Calculated properties

Zn5Se3STe [Cm] by Stillinger-Weber (force field) -> Hill shear modulus 32.13 GPa, Hill Young's modulus EH 84.39 GPa, maximum zone-centre vibrational frequency of the computational cell 427.5 cm⁻¹, ΔE_mix vs. Imm2 Zn5Se4Te and Imm2 Zn5S4Te 2.636 meV per atom, Voigt-Reuss-Hill Poisson ratio ν_VRH 0.313, polycrystalline longitudinal sound velocity 4.796 km/s
rutile GeO2, +1% biaxial strain in the (110) plane by PBE0 -> calculated lowest direct band-gap energy E_dir 4.135 eV [measured: unstrained GeO2 (rutile, P42/mnm): band gap 4.68 eV (10 K, optical absorption)]